Calculations on Ba2NiZn (space group R3m) with r2SCAN+rVV10 yield a rigidity modulus of 6.2 GPa, a Young's modulus E of 16.7 GPa, a Poisson's ratio (μ) of 0.34, a mass per unit volume of 4.78 g/cm³, a bulk modulus under hydrostatic loading of 16.3 GPa and a Ranganathan–Ostoja-Starzewski anisotropy index of 2.9.

With r²SCAN, we obtain for FeNi₂ (space group C2/m) a rigidity modulus of 87.7 GPa, a Young's modulus E of 230 GPa, a Poisson's ratio (μ) of 0.31, a mass per unit volume of 8.71 g/cm³, a bulk modulus under hydrostatic loading of 199 GPa and a Ranganathan–Ostoja-Starzewski anisotropy index of 1.3. In the lab, FeNi2 (awaruite, Pm-3m) shows a density of 8.1 g/cm³ (natural mineral, specific gravity, minor Co, S and SiO2).

With r²SCAN, we obtain for Y2MnPd3Si4 (space group P-4m2) a rigidity modulus of 65.6 GPa, a Young's modulus E of 168 GPa, a Poisson's ratio (μ) of 0.28, a mass per unit volume of 6.50 g/cm³, a bulk modulus under hydrostatic loading of 127 GPa and a Ranganathan–Ostoja-Starzewski anisotropy index of 0.11.

Calculations on PdAuSn2 (space group P-3m1) with r²SCAN yield a rigidity modulus of 29.4 GPa, a Young's modulus E of 80.5 GPa, a Poisson's ratio (μ) of 0.37, a mass per unit volume of 10.5 g/cm³, a bulk modulus under hydrostatic loading of 103 GPa and a Ranganathan–Ostoja-Starzewski anisotropy index of 1.6.

Calculations on Ta3W(PO4)6 (space group R3) with r2SCAN+U yield a rigidity modulus of 41.2 GPa, a Young's modulus E of 102 GPa, a Poisson's ratio (μ) of 0.23, a mass per unit volume of 4.43 g/cm³, a bulk modulus under hydrostatic loading of 62.1 GPa and a Ranganathan–Ostoja-Starzewski anisotropy index of 1.5.

Calculations on Sr₂MnTe₃ (space group Pnma) with r2SCAN+rVV10 yield a rigidity modulus of 19.4 GPa, a Young's modulus E of 49.3 GPa, a Poisson's ratio (μ) of 0.27, a mass per unit volume of 5.15 g/cm³, a bulk modulus under hydrostatic loading of 36.1 GPa and a Ranganathan–Ostoja-Starzewski anisotropy index of 0.26.

With r2SCAN+rVV10, we obtain for Ag₂CdGeTe₄ (space group I4̄2m) a rigidity modulus of 13.4 GPa, a Young's modulus E of 36.6 GPa, a Poisson's ratio (μ) of 0.37, a mass per unit volume of 5.98 g/cm³, a bulk modulus under hydrostatic loading of 46.0 GPa and a Ranganathan–Ostoja-Starzewski anisotropy index of 0.85.

Calculations on PCl₃ (space group Pnma) with r2SCAN+rVV10 yield a rigidity modulus of 4.7 GPa, a Young's modulus E of 11.9 GPa, a Poisson's ratio (μ) of 0.28, a mass per unit volume of 2.07 g/cm³, a bulk modulus under hydrostatic loading of 8.9 GPa and a Ranganathan–Ostoja-Starzewski anisotropy index of 0.29.

With r²SCAN, we obtain for Mg₄NiRh (space group I422) a rigidity modulus of 31.7 GPa, a Young's modulus E of 82.5 GPa, a Poisson's ratio (μ) of 0.30, a mass per unit volume of 4.07 g/cm³, a bulk modulus under hydrostatic loading of 68.6 GPa and a Ranganathan–Ostoja-Starzewski anisotropy index of 0.75.

With r²SCAN, we obtain for Y₂Ir₂Zn (space group C2/c) a rigidity modulus of 40.8 GPa, a Young's modulus E of 109 GPa, a Poisson's ratio (μ) of 0.34, a mass per unit volume of 10.3 g/cm³, a bulk modulus under hydrostatic loading of 115 GPa and a Ranganathan–Ostoja-Starzewski anisotropy index of 0.71.

Calculations on C9H15NO7S (space group P1) with r2SCAN+rVV10 yield a rigidity modulus of 8.3 GPa, a Young's modulus E of 21.0 GPa, a Poisson's ratio (μ) of 0.26, a mass per unit volume of 1.68 g/cm³, a bulk modulus under hydrostatic loading of 14.1 GPa and a Ranganathan–Ostoja-Starzewski anisotropy index of 1.2.

Calculations on SrNi6Ga4 (space group P-6m2) with r²SCAN yield a rigidity modulus of 48.5 GPa, a Young's modulus E of 130 GPa, a Poisson's ratio (μ) of 0.33, a mass per unit volume of 7.73 g/cm³, a bulk modulus under hydrostatic loading of 131 GPa and a Ranganathan–Ostoja-Starzewski anisotropy index of 0.07.

Calculations on YHfAl₄ (space group F4̄3m) with r²SCAN yield a rigidity modulus of 85.6 GPa, a Young's modulus E of 202 GPa, a Poisson's ratio (μ) of 0.18, a mass per unit volume of 5.59 g/cm³, a bulk modulus under hydrostatic loading of 105 GPa and a Ranganathan–Ostoja-Starzewski anisotropy index of 0.04.

Calculations on ordered Ta₀.₇₅Nb₀.₂₅ (space group Cmcm) with r²SCAN yield a rigidity modulus of 58.2 GPa, a Young's modulus E of 159 GPa, a Poisson's ratio (μ) of 0.36, a mass per unit volume of 14.6 g/cm³, a bulk modulus under hydrostatic loading of 196 GPa and a Ranganathan–Ostoja-Starzewski anisotropy index of 0.01.

With r²SCAN, we obtain for Ba₂RhPdGa₆ (space group R3̄m) a rigidity modulus of 38.2 GPa, a Young's modulus E of 97.8 GPa, a Poisson's ratio (μ) of 0.28, a mass per unit volume of 6.73 g/cm³, a bulk modulus under hydrostatic loading of 73.7 GPa and a Ranganathan–Ostoja-Starzewski anisotropy index of 0.94.

With r²SCAN, we obtain for CaMg₃Ni₈ (space group R3m) a rigidity modulus of 61.5 GPa, a Young's modulus E of 159 GPa, a Poisson's ratio (μ) of 0.29, a mass per unit volume of 6.02 g/cm³, a bulk modulus under hydrostatic loading of 125 GPa and a Ranganathan–Ostoja-Starzewski anisotropy index of 0.18.

Calculations on Ti₆AgBi₂ (space group P6̄2m) with r²SCAN yield a rigidity modulus of 40.2 GPa, a Young's modulus E of 107 GPa, a Poisson's ratio (μ) of 0.33, a mass per unit volume of 7.78 g/cm³, a bulk modulus under hydrostatic loading of 102 GPa and a Ranganathan–Ostoja-Starzewski anisotropy index of 0.54.

Calculations on ScTiRu2 (space group Fm-3m) with r²SCAN yield a rigidity modulus of 85.2 GPa, a Young's modulus E of 222 GPa, a Poisson's ratio (μ) of 0.31, a mass per unit volume of 8.03 g/cm³, a bulk modulus under hydrostatic loading of 191 GPa and a Ranganathan–Ostoja-Starzewski anisotropy index of 0.58.

With r²SCAN, we obtain for EuIrSn₂ (space group Cmcm) a rigidity modulus of 41.8 GPa, a Young's modulus E of 107 GPa, a Poisson's ratio (μ) of 0.27, a mass per unit volume of 10.4 g/cm³, a bulk modulus under hydrostatic loading of 74.5 GPa and a Ranganathan–Ostoja-Starzewski anisotropy index of 0.87.

Calculations on Na₂BeSe₂ (space group Ibam) with r²SCAN yield a rigidity modulus of 18.2 GPa, a Young's modulus E of 46.5 GPa, a Poisson's ratio (μ) of 0.27, a mass per unit volume of 3.36 g/cm³, a bulk modulus under hydrostatic loading of 34.3 GPa and a Ranganathan–Ostoja-Starzewski anisotropy index of 0.34.

With r²SCAN, we obtain for TaV₂Al (space group P4/mmm) a rigidity modulus of 94.2 GPa, a Young's modulus E of 233 GPa, a Poisson's ratio (μ) of 0.23, a mass per unit volume of 8.31 g/cm³, a bulk modulus under hydrostatic loading of 146 GPa and a Ranganathan–Ostoja-Starzewski anisotropy index of 0.69.

With r2SCAN+rVV10, we obtain for Pd₂IrTe₆ (space group P3̄1m) a rigidity modulus of 29.9 GPa, a Young's modulus E of 77.4 GPa, a Poisson's ratio (μ) of 0.30, a mass per unit volume of 8.83 g/cm³, a bulk modulus under hydrostatic loading of 59.2 GPa and a Ranganathan–Ostoja-Starzewski anisotropy index of 0.75.

Calculations on Ti₃Cu₂Zn (space group P4/mmm) with r²SCAN yield a rigidity modulus of 51.2 GPa, a Young's modulus E of 136 GPa, a Poisson's ratio (μ) of 0.33, a mass per unit volume of 6.31 g/cm³, a bulk modulus under hydrostatic loading of 130 GPa and a Ranganathan–Ostoja-Starzewski anisotropy index of 2.2.

Calculations on YbCu₄Ga₈ (space group I4/mmm) with r²SCAN yield a rigidity modulus of 39.1 GPa, a Young's modulus E of 103 GPa, a Poisson's ratio (μ) of 0.32, a mass per unit volume of 8.30 g/cm³, a bulk modulus under hydrostatic loading of 96.5 GPa and a Ranganathan–Ostoja-Starzewski anisotropy index of 0.41.

Calculations on YNi₃Al₉ (space group R32) with r²SCAN yield a rigidity modulus of 85.8 GPa, a Young's modulus E of 206 GPa, a Poisson's ratio (μ) of 0.20, a mass per unit volume of 4.08 g/cm³, a bulk modulus under hydrostatic loading of 114 GPa and a Ranganathan–Ostoja-Starzewski anisotropy index of 0.02.

With r²SCAN, we obtain for Nb12Bi3Sb (space group Pmmm) a rigidity modulus of 74.9 GPa, a Young's modulus E of 196 GPa, a Poisson's ratio (μ) of 0.31, a mass per unit volume of 10.2 g/cm³, a bulk modulus under hydrostatic loading of 171 GPa and a Ranganathan–Ostoja-Starzewski anisotropy index of 0.40.

Calculations on cubic HfV₂O₇ (space group Pa3̄) with r²SCAN yield a rigidity modulus of 34.1 GPa, a Young's modulus E of 89.4 GPa, a Poisson's ratio (μ) of 0.31, a mass per unit volume of 3.73 g/cm³, a bulk modulus under hydrostatic loading of 78.6 GPa and a Ranganathan–Ostoja-Starzewski anisotropy index of 0.29. Measurements on HfV2O7 (Pa-3) find a Young's modulus of 73 GPa (film, nanoindentation).

With r2SCAN+U, we obtain for BaCr(AsO₄)₂ (space group C2/m) a rigidity modulus of 42.7 GPa, a Young's modulus E of 105 GPa, a Poisson's ratio (μ) of 0.23, a mass per unit volume of 4.58 g/cm³, a bulk modulus under hydrostatic loading of 56.3 GPa and a Ranganathan–Ostoja-Starzewski anisotropy index of 0.72.

Calculations on V3Si2 (space group P4/mbm) with r²SCAN yield a rigidity modulus of 130 GPa, a Young's modulus E of 315 GPa, a Poisson's ratio (μ) of 0.21, a mass per unit volume of 5.32 g/cm³, a bulk modulus under hydrostatic loading of 181 GPa and a Ranganathan–Ostoja-Starzewski anisotropy index of 0.11.

Calculations on CeOs₂Si₂ (space group I4/mmm) with r²SCAN yield a rigidity modulus of 91.3 GPa, a Young's modulus E of 229 GPa, a Poisson's ratio (μ) of 0.25, a mass per unit volume of 11.1 g/cm³, a bulk modulus under hydrostatic loading of 153 GPa and a Ranganathan–Ostoja-Starzewski anisotropy index of 0.20.

Calculations on Hf₂MoCo (space group P4/mmm) with r²SCAN yield a rigidity modulus of 66.0 GPa, a Young's modulus E of 173 GPa, a Poisson's ratio (μ) of 0.31, a mass per unit volume of 12.5 g/cm³, a bulk modulus under hydrostatic loading of 155 GPa and a Ranganathan–Ostoja-Starzewski anisotropy index of 0.15.

Calculations on V₄Mo₂Ru₃ (space group P3̄m1) with r²SCAN yield a rigidity modulus of 99.6 GPa, a Young's modulus E of 265 GPa, a Poisson's ratio (μ) of 0.33, a mass per unit volume of 9.34 g/cm³, a bulk modulus under hydrostatic loading of 260 GPa and a Ranganathan–Ostoja-Starzewski anisotropy index of 0.08.